{"formula": "monoclinic Sr₁₂Ti₁₀GeSiO₃₆", "sg": "P2/m", "case": "(102) slab", "xc": "DFT (r2SCAN)", "surface energy [J/m²]": 1.3}
{"formula": "orthorhombic CaPbSb₂O₇", "sg": "Imma", "xc": "DFT (r2SCAN)", "density [g/cm³]": 6.86, "energy above competing phases [meV/atom]": 57, "cohesive energy [eV/atom]": 4.59, "states at Fermi level [per eV per atom]": 0.10}
{"formula": "Pb3Zr2TiO12", "sg": "P2/c", "xc": "r2SCAN+rVV10", "volume [Å³ per atom]": 12}
{"formula": "tetragonal BaB₂S", "sg": "P4/nmm", "xc": "r2SCAN+rVV10", "volume [Å³ per atom]": 19}
{"formula": "Ta4Fe3", "sg": "P6/mmm", "case": "(10-11) surface", "xc": "DFT (r2SCAN)", "work function [eV]": 3.7}
{"formula": "body-centered cubic molybdenum", "xc": "DFT (r2SCAN)", "volume [Å³ per atom]": 16, "experiment": "volume 15.58 Å³/atom (diffraction)"}
{"formula": "Sc2ZrB5", "sg": "Cmcm", "xc": "DFT (r2SCAN)", "calculated band gap [eV]": 0.0}
{"formula": "monoclinic Na₃Ti₃Mo₄Si₄N₁₆", "sg": "Pm", "xc": "DFT (r2SCAN)", "formation energy [eV per atom]": -1.1}